PBE run on Y5Co2Sb [I4/mcm] finished: formation energy = -0.4 eV per atom
PBEsol run on lanthanum tantalate [P-4m2, tetragonal] finished: cell volume per atom = 12 Å³ per atom [experiment: LaTaO4 (Cmc21): volume = 13.72 Å³/atom (diffraction)]
SevenNet-0+D3(BJ) (machine-learned potential) run on Al2O6SrTi [R32, rhombohedral], at 7.5 GPa finished: cell volume per atom = 10 Å³ per atom
PBEsol run on CdZn3Se4 [Amm2] (remark: without LO-TO splitting) finished: highest optical phonon frequency at Γ = 228 1/cm
PBE run on ordered Hf0.25Ti0.25Zr0.5O2 [I-42m, tetragonal], +0.75% equibiaxial strain in (110) (remark: without LO-TO splitting) finished: highest optical phonon frequency at Γ = 725 1/cm
PBEsol run on AsCl6CuK2 [Fm-3m, cubic] finished: compression modulus = 40 GPa
WC run on Ca2LiO12Ti4Y [I4/mmm, tetragonal], at 4 GPa finished: computed smallest valence-to-conduction band gap at the same k-point = 2.009 eV
PBE run on ordered Mg2Ge0.5Si0.5O4 [F-43m, cubic] finished: computed energy gap = 4.0 eV
PBE run on Al3As2P [I-4m2, tetragonal] finished: elastic constant C13 = 52.86 GPa, elastic constant C33 = 110.1 GPa, elastic constant C44 = 53.95 GPa
PBE run on ordered MgSn0.5Ge0.5N2 [Pc, monoclinic], +2% equibiaxial strain in (001) finished: orientationally averaged effective hole mass (harmonic average) = 0.598 mₑ
SevenNet-0+D3(BJ) (machine-learned potential) run on Mg2Cd2Zn3Se7 [R3m] finished: elastic constant C44 = 13.18 GPa, ν (Hill average) = 0.369, longitudinal sound velocity vl (polycrystalline) = 3.946 km/s, polycrystalline shear wave velocity = 1.796 km/s, ΘD (elastic) = 205.4 K
PBEsol run on HfZrO4 [Cmmm] finished: longest center-to-vertex distance in the O coordination polyhedron = 2.100 Å
PBE run on titanium orthosilicate [I-4, tetragonal], +1% equibiaxial strain in (110) finished: cell volume per atom = 21 Å³ per atom
PBEsol run on lead zirconium oxide [Pnma, orthorhombic], +1% uniaxial deformation along [010] (remark: doubtful) finished: orientationally averaged effective hole mass (harmonic average) = 0.802 mₑ
MACE-MPA-0 (machine-learned potential) run on cubic perovskite CaSnO3 [Pm-3m] finished: longitudinal sound velocity vl (polycrystalline) = 7.149 km/s, polycrystalline shear wave velocity = 4.035 km/s, ΘD (elastic) = 561.8 K [experiment: CaSnO3 (orthorhombic, Pnma): longitudinal speed of sound = 6.97 km/s (polycrystal); CaSnO3 (perovskite structure, Pnma): transverse speed of sound = 3.87 km/s (polycrystal)]
HSE06@PBE run on rocksalt potassium iodide, -0.5% uniaxial deformation along [110] finished: computed smallest valence-to-conduction band gap at the same k-point = 4.902 eV [experiment: unstrained KI (Fm-3m): band gap = 6.3 eV]